Computed values

Measurements on CdCN2 (R-3m) find a = 3.532, c = 14.555 Å (diffraction). r²SCAN gives CdCN2 [R-3m] a lattice constant a of 3.547 Å and a lattice constant c of 14.55 Å. TM predicts that a (11-20)-oriented rhombohedral YCaSeS surface [R3m, rhombohedral] (t_film = 9.9 Å) (remark: doubtful: it includes the strain energy of another functional's geometry) has a surface energy of 1.10 J/m2. GGA-PBEsol predicts that Al on the Mn site in tetragonal MnCsAs [P4/nmm, tetragonal] (substitution level 1/8) has a largest spin moment on one atom of 3.500 μB. HSE gives trigonal HgSb2 [P-3m1, trigonal] a density of states within about 0.4 eV of the Fermi level of 0.291 states/eV per atom. r²SCAN predicts that a (001)-oriented monoclinic CrCoP2 surface [P2_1/m, monoclinic] (t_film = 17.3 Å) has a calculated band gap of 0.00 eV. M06-SX gives Mg2VO4 [Fd-3m] a largest spin moment on one atom of 0.989 μB. r²SCAN gives CoOsF6 [R-3] (remark: doubtful: the run may have ended in a false, metastable or unconverged electronic or spin state) an energy of formation of -1.98 eV/atom. rMS-RPBEl predicts that Sr on the Y site in ThSi2-type YSi2 [I4_1/amd, tetragonal] (substitution level 1/10) (remark: doubtful: it includes the strain energy of another functional's geometry) has a substitution energy of 1.02 eV. HSE predicts that the (0001) surface of Pd [R-3m] (20.4 Å film) has a density of states within about 0.2 eV of the Fermi level of 1.560 states/eV per atom. PET-OMAD-S (machine-learned potential) gives tetragonal GaNb [I4_1/amd, tetragonal] (remark: without LO-TO splitting) a top optical phonon of 299 cm-1. HSE predicts that a (10-10)-oriented hexagonal Sn5NiY3 surface [P-62m, hexagonal] (t_film = 13.3 Å) (remark: doubtful: it includes the strain energy of another functional's geometry) has a surface energy of 0.54 J/m2. HSE gives a (100)-oriented tetragonal Al4RhLa2Ge2 surface [I4/mmm, tetragonal] (t_film = 6.4 Å) a work function of 3.74 eV. r2SCAN+SOC gives Sr2PdZn [R3m] (remark: doubtful: it includes the strain energy of another functional's geometry) an energy of formation of -0.48 eV/atom. GGA-PBEsol predicts that a (100)-oriented tetragonal Pd2BaSb2 surface [P4/nmm, tetragonal] (t_film = 9.4 Å) has a surface energy of 0.75 J/m2. HSE gives a (010)-oriented orthorhombic GaIn2Ba surface [Amm2, orthorhombic] (t_film = 12.6 Å) a density of states within about 0.2 eV of the Fermi level of 0.369 states/eV per atom. r²SCAN gives a (010)-oriented monoclinic NbTaSnO6 surface [Cm, monoclinic] (t_film = 3.8 Å) an ionization energy of 6.69 eV. HISS predicts that a (110)-oriented tetragonal Pt8Mg surface [I4/mmm, tetragonal] (t_film = 5.9 Å) (remark: doubtful: it includes the strain energy of another functional's geometry) has a surface energy of 2.07 J/m2. vdW-DF-cx gives a neutral H vacancy (site 3 of 4) in H8CdCuO4Cl4 [P-1] (36-atom cell, from the pure elements) (remark: doubtful: it includes the strain energy of another functional's geometry) a defect formation energy of 2.39 eV. LDA predicts that orthorhombic Mn2Fe4GeGa [Amm2, orthorhombic] (remark: doubtful: it includes the strain energy of another functional's geometry) has an energy of formation of -0.07 eV/atom. GGA-PBEsol predicts that the (110) surface of K3In2Br5 [I4/mmm] (6.5 Å film) has a calculated band gap of 2.64 eV. vdW-DF2 gives Ir3Ni [P-6m2] a density of states within about 0.4 eV of the Fermi level of 1.354 states/eV per atom. SCAN+rVV10 predicts that a (110)-oriented tetragonal In4Ag surface [I4/mmm, tetragonal] (t_film = 9.3 Å) (remark: doubtful: it includes the strain energy of another functional's geometry) has a surface energy of 0.51 J/m2. r²SCAN gives a (100)-oriented monoclinic GaInTi4 surface [C2/m, monoclinic] (t_film = 13.5 Å) a density of states within about 0.2 eV of the Fermi level of 1.191 states/eV per atom. r2SCAN+rVV10 gives Mn substituting for Cu in HfCuAl5 [P4/mmm] (1 in 4) a density of states within about 0.4 eV of the Fermi level of 0.331 states/eV per atom.